Simulation summary

compound & space group & case & theory & remark & result & observed \\
\hline
La-Co-Ga compound La$_{3}$Co$_{2}$Ga$_{3}$ & C2/m & (010) slab, 10.9 Å thick layer & DFT-PBEsol & - & surface energy per unit area 1.40 J/m^2 & - \\
Sc$_{9}$Bi$_{3}$CN$_{2}$ & P$\bar{3}$m1 & - & r2SCAN+SOC & - & cell volume per atom 18.3 Å3/atom & - \\
ordered In$_{0.25}$Al$_{0.75}$P$_{0.75}$As$_{0.25}$ & Cm & (010) slab, 6.0 Å thick layer & DFT-HSE06 & - & calculated lowest direct bandgap 1.132 eV & - \\
RuCoNiAl3 & P4mm & - & DFT-PBEsol & - & length of lattice vector a 2.925 angstrom; c-axis length 8.500 angstrom & - \\
SrPt$_{2}$GaGe (strontium platinum gallium germanide) & P4/nmm & neutral point defect v$_{Sr}$, supercell size: 30 atoms & r2SCAN+SOC & - & near-Fermi-level density of states (DOS, window half-width ≈ 0.4 eV) 0.521 states/eV per atom & - \\
Rb$_{2}$CoI$_{4}$ (rubidium cobalt iodide) & P2$_{1}$/m & neutral point defect v$_{Rb}$ (11-fold site), supercell size: 28 atoms & HLE17 & - & total spin moment per cell 11.03 μB; maximum local spin moment 2.346 μB & - \\
IrPdCo$_{2}$Si$_{2}$ (iridium palladium cobalt silicide) & P4mm & - & DFT-PBEsol & - & near-Fermi-level density of states (DOS, window half-width ≈ 0.4 eV) 1.014 states/eV per atom; spin polarization near E$_{F}$ -18.96 %; VRH shear modulus G 80.49 GPa; Young's modulus E in the Hill approximation 217.4 GPa; elastic stiffness coefficient c$_{11}$ 313.6 GPa; elastic stiffness coefficient c$_{12}$ 194.4 GPa & - \\
beta-gallium(III) nitride & - & point defect W$_{Ga}$, 1 in every 16 substituted & r2SCANh & doubtful: the moment doesn't fit the electron count, so bands are partly filled on this k-mesh & calculated widest DOS gap near the Fermi level E$_{F}$ 2.065 eV; calculated E$_{gap}$ (HOMO-LUMO) 0.000 eV; total spin moment per cell 2 μB; maximum local spin moment 1.029 μB & undoped GaN (cubic, F-43m): band gap 3.23 eV (300 K) \\
Zn3CdSSe2Te & Ima2 & - & MACE-MPA-0 (machine-learned potential) & - & cell volume per atom 25.8 Å3/atom & - \\
AlBiO$_{4}$ (aluminum bismuth oxide) & Cmmm & neutral point defect v$_{Al}$, supercell size: 24 atoms & DFT-r2SCAN & - & total spin moment per cell 3 μB; maximum local spin moment 0.558 μB & - \\
Sc$_{2}$GeS & R$\bar{3}$m & (10$\bar{1}$0) slab, 5.4 Å thick layer & DFT-r2SCAN & - & near-Fermi-level density of states (DOS, window half-width ≈ 0.2 eV) 0.646 states/eV per atom & - \\
Mg-Sc-Ni compound Mg$_{3}$ScNi$_{4}$ & P4/mmm & (110) slab, 10.9 Å thick layer & BLYP & - & near-Fermi-level density of states (DOS, window half-width ≈ 0.2 eV) 0.518 states/eV per atom & - \\
In$_{2}$GaTeSe$_{2}$ & Cm & - & PET-OMat-S+D3(BJ) (machine-learned potential) & without LO-TO splitting & highest-frequency Γ mode without LO–TO splitting 247 cm^-1 & - \\
ordered Hg$_{0.5}$Zn$_{0.5}$S$_{0.5}$Se$_{0.5}$ & Pm & neutral point defect S$_{Se}$ (next to 3 Hg and 1 Zn), supercell size: 32 atoms & DD-r2SCANH & - & calculated widest DOS gap near the Fermi level E$_{F}$ 1.220 eV; calculated E$_{gap}$ (HOMO-LUMO) 1.220 eV & - \\
MgYCu & P-62m & Lu substituting for Y, 5.56% Lu & DFT-PBEsol & - & near-Fermi-level density of states (DOS, window half-width ≈ 0.4 eV) 0.848 states/eV per atom & - \\
Pd$_{2}$Te$_{3}$ (palladium telluride) & R$\bar{3}$ & (11$\bar{2}$0) slab, 10.6 Å thick layer & DFT (LDA) & doubtful: it includes the strain energy of another functional's geometry & surface energy per unit area 0.70 J/m^2 & - \\
tetragonal Ba2MnWO6 & I4/mmm, tetragonal & - & DFT-r2SCAN & not the ground state & maximum local spin moment 4.474 μB & Ba2MnWO6 (Fm-3m): ordered moment 4.5 μB (for Mn, give or take 0.1, at 2 K, by neutron diffraction, on a powder) \\
CaZnSi$_{2}$N$_{4}$ & I$\bar{4}$ & - & DFT-r2SCAN & - & length of lattice vector a 4.849 angstrom; c-axis length 7.636 angstrom & - \\
Y$_{8}$Si$_{5}$As & I$\bar{4}$ & neutral point defect v$_{Si}$ (site 2 of 2), supercell size: 28 atoms & HSE03 & - & near-Fermi-level density of states (DOS, window half-width ≈ 0.4 eV) 0.655 states/eV per atom & - \\
FeTi$_{2}$Si$_{2}$ (iron titanium silicide) & C2/m & - & r2SCAN+rVV10 & - & near-Fermi-level density of states (DOS, window half-width ≈ 0.2 eV) 0.499 states/eV per atom & - \\
Zr-Ir-Ga compound Zr$_{3}$IrGa$_{5}$ & P$\bar{6}$2m & (10$\bar{1}$0) slab, 23.0 Å thick layer & DFT-PBEsol & - & near-Fermi-level density of states (DOS, window half-width ≈ 0.2 eV) 0.377 states/eV per atom & - \\
ZrB2 & P-3m1 & Mo substituting for Zr, 1 in 18 & SOGGA & - & substitution energy 2.38 eV & - \\
AuCu2Zn & I-4m2 & (100) surface, 7.5 Å film & r2SCAN+rVV10 & - & E$_{vac}$ − E$_{F}$ 4.65 eV & - \\
ordered ZnS$_{0.5}$Se$_{0.5}$ & P1 & neutral point defect Se$_{S}$ (site 2 of 3), supercell size: 36 atoms & DFT-PBEsol & - & calculated widest DOS gap near the Fermi level E$_{F}$ 1.452 eV; calculated E$_{gap}$ (HOMO-LUMO) 1.452 eV & - \\
KTlSe$_{2}$ (potassium thallium selenide) & I4/mcm & (100) slab, 12.0 Å thick layer & DFT (LDA) & - & IP 5.79 eV & - \\
ScCr2Te4 & C2/m & (001) surface, 12.2 Å film & DFT-r2SCAN & - & E$_{vac}$ − E$_{F}$ 5.11 eV & - \\
Rh-Pt compound Rh$_{8}$Pt & - & (110) thin film, slab thickness ca. 11 Å, Miller indices {100} referred to the underlying cubic lattice & EV93 & - & E$_{vac}$ − E$_{F}$ 4.46 eV & - \\
Pd2Cd & P-1 & - & optPBE-vdW & - & near-Fermi-level density of states (DOS, window half-width ≈ 0.4 eV) 0.505 states/eV per atom & - \\
RuRh2Co2 & P3m1 & - & PBEsol+SOC & - & near-Fermi-level density of states (DOS, window half-width ≈ 0.4 eV) 1.281 states/eV per atom; maximum local spin moment 1.723 μB; maximum magnitude of the site-projected orbital moment 0.098 μB & - \\
ordered In$_{0.8}$Ga$_{0.2}$Te$_{0.8}$Se$_{0.2}$ & Imm2 & (100) slab, 6.4 Å thick layer & DFT-HSE06 & - & near-Fermi-level density of states (DOS, window half-width ≈ 0.2 eV) 0.361 states/eV per atom & - \\
α-quartz SiO2 & P3121 & neutral Cu interstitial, 27-atom cell & DFT-PBEsol & - & calculated widest DOS gap near the Fermi level E$_{F}$ 1.605 eV; calculated E$_{gap}$ (HOMO-LUMO) 0.102 eV & undoped SiO2 (quartz, P3121): band gap 9.0 eV (approximate) \\
Ru-Rh-Ni-Al compound RuRh$_{2}$NiAl$_{4}$ & Amm2 & neutral point defect Ni$_{Rh}$ (site 1 of 2), 32-atom supercell, elemental reference states & DFT-HSE06 & doubtful: it includes the strain energy of another functional's geometry & formation enthalpy 1.83 eV & - \\